formula & symmetry & case & observed & method & result \\
\hline
P6Sn2Sr5 & Pbam & - & - & HSE06 & calculated minimum direct band gap 1.05 eV; calculated electronic band gap Eg with SOC included 1.02 eV \\
Mg2PN3 & Cmc21 & - & - & HSE06 & calculated minimum direct band gap 5.80 eV \\
tetradymite-type Sb2Te2Se & R-3m & - & band gap 0.34 eV (296 K, optical transmission) & HSE06+D3 & calculated minimum direct band gap 0.30 eV; calculated electronic band gap Eg with SOC included 0.06 eV; ρ 6.49 g/cm³; formation energy ΔEcp relative to the most competing phases -8 meV/atom \\
RbAgBi2O4 & C2/m & - & - & HSE06 & calculated minimum direct band gap 3.11 eV; calculated electronic band gap Eg with SOC included 2.89 eV \\
CuAlGeSe4 & I-4 & - & - & r²SCAN & calculated minimum direct band gap 1.37 eV \\
Li2HgSnTe4 & I-42m & - & - & r2SCAN+rVV10 & calculated minimum direct band gap 0.82 eV \\
BiScSe3 & R3m & - & - & HSE06 & calculated minimum direct band gap 1.51 eV; calculated electronic band gap Eg with SOC included 0.51 eV \\
pyrochlore O7Y2Zr2 & - & - & - & HSE06 & calculated minimum direct band gap 4.43 eV \\
wurtz-kesterite Li2S4SnZn & - & - & band gap 2.87 eV (powder, diffuse reflectance) & HSE06 & calculated minimum direct band gap 3.38 eV; calculated electronic band gap Eg with SOC included 3.36 eV \\
CuGaMg2S4 & I-42m & - & - & HSEsol & calculated minimum direct band gap 2.97 eV; ρ 3.17 g/cm³; formation energy ΔEcp relative to the most competing phases 50 meV/atom \\
In3S6Sc & R3 & - & - & r2SCAN+rVV10 & calculated minimum direct band gap 2.03 eV \\
xenotime O4PY & - & - & optical gap 8.55 eV (powder, 7 K, exciton peak in VUV luminescence excitation spectrum) & HSE06 & calculated minimum direct band gap 8.10 eV \\
Ag2HgSSe3Si & Cm & - & - & HSE06+D3 & calculated minimum direct band gap 1.33 eV; calculated electronic band gap Eg with SOC included 1.17 eV; ρ 6.23 g/cm³; formation energy ΔEcp relative to the most competing phases 40 meV/atom \\
AlCl6Mn & C2 & - & - & HSE06 & calculated minimum direct band gap 1.62 eV \\
Ba2S2Se2Zr & I4/mmm & - & - & HSE06 & calculated minimum direct band gap 1.15 eV; calculated electronic band gap Eg with SOC included 1.04 eV \\
In2P4SnZn & I-42m & - & - & HSE06 & calculated minimum direct band gap 1.49 eV; calculated electronic band gap Eg with SOC included 1.45 eV; ρ 4.61 g/cm³; formation energy ΔEcp relative to the most competing phases 7 meV/atom \\
Bi2CoFeO6 & R3 & - & - & HSE06 & calculated minimum direct band gap 3.06 eV \\
HfLaO6Sb & P312 & - & - & HSE06 & calculated minimum direct band gap 5.23 eV \\
AlCu2InS4 & I-4 & - & - & HSE06+D3 & calculated minimum direct band gap 2.26 eV; calculated electronic band gap Eg with SOC included 2.25 eV; ρ 4.28 g/cm³; formation energy ΔEcp relative to the most competing phases 2 meV/atom \\
Ba3Te2O9 & P63/mmc & - & - & HSE06 & calculated minimum direct band gap 4.54 eV; calculated electronic band gap Eg with SOC included 4.55 eV \\
HgMgSSe & R3m & - & - & HSE06 & calculated minimum direct band gap 1.24 eV \\
Ag2AlGaTe4 & I-4 & - & - & HSE06 & calculated minimum direct band gap 1.64 eV \\
rock salt BaTe & Fm-3m & no spin & - & r²SCAN & calculated minimum direct band gap 2.36 eV \\
WSb3C8N8H20F24 & P1 & - & - & HSE06 & calculated minimum direct band gap 2.22 eV \\